Computed values

Compound & Space group & System & Method & Remark & Result & experimental value \\
\hline
Mn-Ni-Co compound MnNi$_{2}$Co & P3m1 & - & PET-OMat-S (machine-learned potential) & - & lowest zone-center optical phonon frequency (negative if imaginary) 106.7 cm-1 & - \\
Mn$_{2}$Ge$_{2}$Se$_{3}$Te & Pm & - & LDA & - & N(E) within ~0.2 eV of E$_{F}$ 0.232 states/eV per atom; electron spin polarization in an energy window around E$_{F}$ -17.79 %; largest local magnetic moment (spin contribution) 4.192 μB & - \\
Si$_{2}$GeO$_{6}$ & C222 & (100) plane strained biaxially by +2.4% & SevenNet-l3i5 (machine-learned potential) & - & V/N 15 Å³ per atom & - \\
InNbS$_{4}$ (indium niobium sulfide) & Cmmm & at 2 gigapascals & CHGNet 0.3.0 (machine-learned potential) & - & V/N 23 Å³ per atom & - \\
Ge$_{4}$S$_{2}$SeTe & Pm & (001) plane strained biaxially by +2%, remaining dimensions unchanged & rev-vdW-DF2 & - & elastic strain energy 4.941 meV/atom; mean in-plane stress (negative in compression) 1.679 GPa & - \\
In$_{2}$GaAlO$_{6}$ (indium gallium aluminum oxide) & P$\bar{6}$m2 & - & TPSS & - & hole eff. mass (directional harmonic avg.) 1.849 m_e & - \\
indium(II) telluride & R3m & - & PBE & - & calculated band gap E$_{g}$ 0.2 eV & InTe (tetragonal TlSe-type, I4/mcm): band gap = 0.4 eV (77 K, scanning tunnelling spectroscopy) \\
LuInGa$_{2}$O$_{6}$ (lutetium indium gallium oxide) & R3 & - & HSE03 & - & calculated band gap E$_{g}$ 3.6 eV & - \\
CdHgS$_{2}$ (cadmium mercury sulfide) & R3m & - & PBEsol & - & lowest zone-center optical phonon frequency (negative if imaginary) 31.09 cm-1 & - \\
Al$_{12}$Sb$_{3}$PAs$_{8}$ & Cm & (001) plane strained biaxially by +0.5% & PET-OMAD-S (machine-learned potential) & - & V/N 24 Å³ per atom & - \\
HfNbSe4 & - & sheet & PBEsol & - & average nearest-neighbor distance 2.608 Å; separation of the outermost nuclei along the surface normal 3.274 Å; a-axis lattice constant 3.550 Å; cell parameter along the b axis 6.174 Å; average distance from the Nb site to its 6 nearest neighbors 2.602 Å & - \\
Sc$_{7}$InN$_{8}$ (scandium indium nitride) & C2/m & (010) plane strained biaxially by +1% & r²SCAN+D3(BJ)-ATM & - & hole eff. mass (directional harmonic avg.) 0.414 m_e; elastic strain energy 3.401 meV/atom; mean in-plane stress (negative in compression) 4.691 GPa & - \\
Li2SO3 & Cc & - & MACE-MPA-0 (machine-learned potential) & - & lowest zone-center optical phonon frequency (negative if imaginary) 99.62 cm-1 & - \\
Li-Pr-Tl compound LiPrTl$_{2}$ & R$\bar{3}$m & - & MACE-MPA-0 (machine-learned potential) & - & V/N 27 Å³ per atom & - \\
CuPt-type AlInP$_{2}$ & - & - & GFN1-xTB (tight binding) & - & V/N 24 Å³ per atom & - \\
SnGeS$_{2}$ & Pmc2$_{1}$ & - & rev-vdW-DF2 & - & hole eff. mass (directional harmonic avg.) 0.784 m_e; shear modulus (VRH average) 22.74 GPa; Young's modulus (Voigt–Reuss–Hill average) 55.62 GPa; Voigt-Reuss-Hill Poisson ratio ν$_{VRH}$ 0.223 & - \\
Ta2MoOs & Fm-3m & +3% biaxial strain in the (001) plane & SevenNet-l3i5 (machine-learned potential) & - & elastic strain energy 15.85 meV/atom; mean in-plane stress (negative in compression) 5.399 GPa & - \\
S1 Se1 Sn4 Te2 & Pm & - & PBEsol & doubtful: it includes the strain energy of another functional's geometry & E$_{f}$ -0.3 eV/atom & - \\
CaMnN$_{2}$ (calcium manganese nitride) & P6$_{3}$/mmc & ↑↓↑↓ spin stacking of (0001) planes & PBEsol & doubtful: it includes the strain energy of another functional's geometry & energy difference ΔE with respect to the ferromagnetically initialised state -11.19 meV per Mn atom & - \\
Rb$_{12}$IClBr$_{10}$ & C2/m & - & PBEsol & - & m$_{e}$* 0.31 m_e & - \\
CdZnSe$_{2}$ (cadmium zinc selenide) & P3m1 & - & PBE & - & calculated E$_{g}$ (direct) 0.761 eV & CdZnSe2 (alloy, F-43m): band gap = 2.1 eV (experimental value quoted from Adachi's 2009 compilation) \\
CsCl-type caesium hydride & - & [110]–[001] shear strain: +2.25% & r2SCAN & - & calculated band gap E$_{g}$ 3.1 eV & CsH (Fm-3m): band gap = 4.4 eV (at zero pressure) \\
Ag3AsO3 & R3c & -1% biaxial strain in the (0001) plane & SevenNet-0 (machine-learned potential) & - & elastic strain energy 0.742 meV/atom; mean in-plane stress (negative in compression) -0.831 GPa & - \\
MoReS$_{4}$ (molybdenum rhenium sulfide) & - & free-standing 2D crystal, ε$_{biax}$ = +1.6% in plane & PBE & - & work function φ 4.4 eV & - \\
Ge$_{3}$SiO$_{8}$ & R$\bar{3}$ & uniaxially strained by +0.8% along [1$\bar{1}$00] & PBEsol & - & m$_{e}$* 0.20 m_e & - \\
NbInO$_{2}$Te$_{2}$ & P2$_{1}$ & uniaxially strained by +2% along [001] & HSE06@PBE & - & calculated E$_{g}$ (direct) 1.060 eV & - \\
Ge$_{3}$Si & R3m & - & HSE06 & - & calculated band gap E$_{g}$ 0.9 eV & - \\
Cd$_{5}$S$_{2}$SeTe$_{2}$ & I$\bar{4}$m2 & uniaxially strained by -1.2% along [001] & AM05 & - & calculated band gap E$_{g}$ 0.6 eV & - \\
KNaNiF$_{4}$ (potassium sodium nickel fluoride) & I4mm & +2% strain along the [110] axis, no transverse cell relaxation & PW91 & - & largest local magnetic moment (spin contribution) 1.691 μB & - \\
rock-salt HfC & Fm-3m & +2% biaxial strain in the (001) plane, other dimensions held & PET-OMAD-S (machine-learned potential) & - & elastic strain energy 17.02 meV/atom; mean in-plane stress (negative in compression) 10.84 GPa & - \\
SrMgCl4 & P4/mmm & - & PBE & - & calculated density 2.779 g cm⁻³; average nearest-neighbor distance 2.862 Å; a-axis lattice constant 4.719 Å; unit-cell parameter c 6.808 Å; average distance from the Cl site to its 9 nearest neighbors 3.127 Å & - \\
Hg$_{5}$SeTe$_{4}$ & Cm & (001) plane strained biaxially by +1% & PBEsol & - & elastic strain energy 1.006 meV/atom; mean in-plane stress (negative in compression) 0.487 GPa & - \\